Computed values

According to HSEsol, VTa$_3$O$_{10}$ (space group Amm2, No. 38) has a calculated direct band gap of 3.444 eV.

At the r²SCAN+rVV10 level, an atomically thin sheet of MoSeTe (under an in-plane biaxial strain of +1.5%) shows a work function φ of 4.84 eV.

At the PBE+D3 level, Ga$_3$AsSb$_2$ (space group Imm2, No. 44) (remark: doubtful: it includes the strain energy of another functional's geometry) shows a formation enthalpy of -0.21 eV/atom.

According to PBE+D3(BJ), Sb2S3 (space group R-3m) (-1.5% biaxial strain in the (0001) plane) has an energy relative to the unstrained structure of 3.708 meV per atom and a mean in-plane stress (negative in compression) of -1.696 GPa.

At the DFT-PBEsol level, magnesium sulfide (space group P6$_3$mc, No. 186) (+2% equibiaxial strain in (0001)) shows a strain perpendicular to the (0001) plane of -1.769 %.

According to SevenNet-0+D3(BJ) (machine-learned potential), GaIn$_3$Te$_2$Se$_2$ (space group P3m1, No. 156) (+1% [1$\bar{1}$00] uniaxial strain) has a cell volume per atom of 31.3 Å³ per atom.

According to DFT-PBEsol, PbHfO2S (space group Pmm2) (at 16 GPa) has a lattice constant a of 3.978 Å, a b lattice parameter of 4.842 Å, a c-axis length of 3.991 Å, a calculated density of 9.716 g/cm^3, a nearest-neighbor distance averaged over all atoms of 2.237 Å and a minimum first-shell distance around O of 1.985 Å.

According to DFT-PBE, CuAgS$_2$ (space group P2$_1$/c, No. 14) (-2.4% equibiaxial strain in (001)) has a lattice constant a of 5.444 Å, a b lattice parameter of 4.650 Å, a c-axis length of 6.247 Å, a calculated density of 5.035 g/cm^3, a nearest-neighbor distance averaged over all atoms of 2.320 Å and a minimum first-shell distance around Ag of 2.446 Å.

According to DFT (r2SCAN), silver indium sulfide (space group I4/mcm, No. 140) has a calculated energy gap of 0.80 eV. In the lab, AgInS2 (tetragonal chalcopyrite-type) shows a band gap of 1.87 eV.

At the PBE+D3(BJ) level, zirconium disulfide (space group P$\bar{3}$m1, No. 164) shows a lowest zone-centre optic mode frequency (negative when imaginary) of 156.9 1/cm.

At the HSE06@PBE level, AgLuS$_2$ (space group I4$_1$/amd, No. 141) (-1.6% equibiaxial strain in (100)) shows a calculated energy gap of 1.81 eV.

According to MACE-MPA-0 (machine-learned potential), Cu$_4$CdMg$_3$O$_8$ (space group Pm, No. 6) has a formation enthalpy of -1.41 eV/atom.

According to DFT-PBEsol, MoTa$_2$C$_3$ (space group C2/m, No. 12) (+0.75% [001] uniaxial strain) has a cell volume per atom of 10.8 Å³ per atom.

At the GFN1-xTB (tight binding) level, W4Se7S (space group Cm) shows a calculated direct band gap of 1.584 eV.

According to PET-OMAD-S (machine-learned potential), ordered Ge$_{0.5}$Si$_{2.5}$N$_4$ (space group Pm, No. 6) (+0.75% equibiaxial strain in (001)) has an energy relative to the unstrained structure of 1.568 meV per atom and a mean in-plane stress (negative in compression) of 3.075 GPa.

At the DFT-PBE level, PtCo$_5$Ti$_4$ (space group P4/mmm, No. 123) (+3% equibiaxial strain in (001)) (remark: doubtful) shows an energy relative to the unstrained structure of 20.97 meV per atom.

According to revTPSS, HfVO4 (space group Pmc21) has a density of states within about 0.4 eV of the Fermi energy of 0.175 states/eV per atom, a spin polarization around the Fermi energy of 86.48 % and a largest single-site spin moment (m$_{max}$) of 1.006 μ_B.

At the DFT-PBEsol level, L11 PtCu (space group R-3m) (at 9 GPa) shows a volume change of -3.520 %.

According to hybrid DFT (HSE06), pyrochlore lanthanum hafnate has a calculated direct band gap of 5.974 eV.

At the SevenNet-0+D3(BJ) (machine-learned potential) level, InScYN$_3$ (space group P3m1, No. 156) shows a Voigt–Reuss–Hill shear modulus of 78.72 GPa, a Hill-averaged Young's modulus of 202.8 GPa, a single-crystal elastic constant C11 of 275.3 GPa, a single-crystal elastic constant C12 of 115.3 GPa, a single-crystal elastic constant C13 of 97.94 GPa and a single-crystal elastic constant C33 of 263.4 GPa.

According to DFT (r2SCAN), PbSnSeTe (space group Pm, No. 6) (remark: doubtful: it includes the strain energy of another functional's geometry) has a formation enthalpy of -0.46 eV/atom.

At the DFT-PBE level, half-Heusler SnAuMg (at 6 gigapascals) shows a cell volume per atom of 21.4 Å³ per atom. Experiment gives SnAuMg (F-43m) at ambient pressure a volume of 21.95 Å³/atom (diffraction).

At the HSE06@PBE level, K$_4$SbTaO$_6$ (space group P3, No. 143) (-1.5% [0001] uniaxial strain) shows a calculated direct band gap of 4.399 eV.

According to HSEsol, lanthanum manganite (space group R$\bar{3}$c, No. 167) has a largest single-site spin moment (m$_{max}$) of 3.521 μ_B. As measured, LaMnO3 (orthorhombic perovskite, Pnma) has an ordered moment of 3.87 μB (powder, for Mn, earlier experiment).